Simulation summary

Within DFT-HSE06, the (110) surface of Pb3SeTe2 (P4/nmm) (9.6 Å film) is found to have a calculated lowest direct bandgap of 1.144 eV. Within mBEEF, the (100) face of monoclinic Cs3Rb2I5 (C2/m, monoclinic) (film 22.9 angstroms in thickness) is found to have a calculated lowest direct bandgap of 3.503 eV. The (100) face of tetragonal caesium uranate (Cs2UO4) (I4/mmm, tetragonal) (film 4.4 angstroms in thickness) was studied in HSEsol, where its calculated lowest direct bandgap equals 3.701 eV. An atomically thin sheet of monoclinic BiSb2GaTe6 (Cm, monoclinic) (1 monolayer) was studied in BEEF-vdW, where its calculated lowest direct bandgap equals 0.550 eV. Within DFT-HSE06, CoPSe (P213) is found to have a calculated lowest direct bandgap of 2.027 eV. The (100) face of orthorhombic silver indium disulfide (film 3.5 angstroms in thickness) was studied in DFT-HSE06, where its calculated lowest direct bandgap equals 3.129 eV. When bulk AgInS2 (Pna21) is measured, the band gap is 2.01 eV (10 K, photoluminescence). The (010) face of orthorhombic silver aluminum disulfide (AgAlS2) (Pna21, orthorhombic) (film 3.9 angstroms in thickness) was studied in DFT-HSE06, where its calculated lowest direct bandgap equals 3.951 eV. In experiments on bulk AgAlS2 (I-42d), the band gap is 3.19 eV (single crystal, 300 K, thermoreflectance). The (11-20) surface of MgBe2Zn2S5 (R3m) (3.7 Å film) was studied in DFT-r2SCAN, where its calculated lowest direct bandgap equals 3.820 eV. An atomically thin sheet of monoclinic Mo2S2SeTe (Pm, monoclinic) (1 monolayer) was studied in HSE06+D3(BJ), where its calculated lowest direct bandgap equals 1.846 eV. Within HSEsol, a slab model of the (110) surface of Bi3SbS6 (approximately 8 Å thick, indexed in the ordered unit cell, with Te on the outermost S sites) is found to have a calculated lowest direct bandgap of 0.977 eV. The (10-10) surface of NaLi2LaP2 (P-3m1) (11.1 Å film) was studied in MS1, where its calculated lowest direct bandgap equals 1.159 eV. The (11-20) surface of Ca2LaBiO6 (R-3) (9.0 Å film) was studied in HISS+SOC, where its calculated lowest direct bandgap equals 3.759 eV.